Calculated properties

As measured, SrCd2P2 (P-3m1) has a band gap of 1.29 eV (a direct gap, at 298 K, by photoluminescence, on a powder). WC predicts that the (0001) surface of SrCd2P2 (space group P-3m1) (7.3 Å film) has a calculated minimum direct energy gap of 0.631 eV.

DFT (PBE) predicts that Al1 Co2 Nb1 (110) (space group #123) (film 4.0 angstroms in thickness) has an average DOS within approximately ±0.2 eV of the Fermi level of 1.021 states/eV per atom.